First-principles data

rhombohedral Zn7S2Te5 in R3m, rhombohedral, neutral v_S defect (site 2 of 2), 42-atom cell by BEEF-vdW => calculated maximum bandgap in the neighbourhood of the Fermi energy 0.444 eV, calculated HOMO-LUMO gap 0.444 eV
Ga2S2Te in Cc by DFT-PBEsol => hole conductivity effective mass (directional harmonic mean) 0.548 m₀, Voigt–Reuss–Hill shear modulus 17.84 GPa, Young's modulus (Voigt–Reuss–Hill average) 44.13 GPa, ν (Hill average) 0.237, aggregate compressional wave velocity VP 3.438 km s⁻¹
monoclinic Sn5Te6 in C2/m, monoclinic, I_Te defect (site 1 of 2), 1 in 18 by DFT-r2SCAN => substitutional energy -0.63 eV
tetragonal Ca2NiN2 in I4/mmm, tetragonal, In_Ni defect, 1 in 6 by DFT (LDA) => maximum site-projected spin moment 0.878 Bohr magnetons
tetragonal Cu8Al in I4/mmm, tetragonal by EAM (force field) => lowest optical phonon frequency at Γ (imaginary shown as negative) 135.9 cm^-1
orthorhombic Ba2NiPtGe6 in Amm2, orthorhombic by MACE-MPA-0 (machine-learned potential) => bulk elastic modulus 69 GPa
monoclinic ordered In2Si0.5Ge0.5O in C2, monoclinic by DFT-HSE06 (remark: doubtful: the average over energy may be far from the value at the Fermi level itself, and can even change the other way) => DOS within ~0.4 eV of EF 0.097 states/eV per atom
trigonal MgIn6Sn2 in P-3m1, trigonal by DFT-PBEsol => lowest optical phonon frequency at Γ (imaginary shown as negative) 18.09 cm^-1
ScAg8 in I4/mmm by BLYP => formation energy per atom -0.07 eV/atom
hexagonal HfPo(11-20) surface in P63/mmc, hexagonal, 9.3 Å film by DFT-HSE06 (remark: doubtful: it includes the strain energy of another functional's geometry) => surface energy σ 0.70 J/m²
Pd4Si, (101) film, about 9 Å thick, with Pt for the outermost Pd by DFT-PBEsol => ⟨dNN⟩ 2.358 Å, distance between the outermost atomic planes 7.773 Å, nearest-neighbour separation between a substitutional atom and the host film 2.261 Å
β-AgAlO2, Hf_Al defect, 1 in 8 by vdW-DF => calculated maximum bandgap in the neighbourhood of the Fermi energy 0.910 eV, calculated HOMO-LUMO gap 0.000 eV; vs lab value: undoped AgAlO2 (Pna21): band gap = 2.83 eV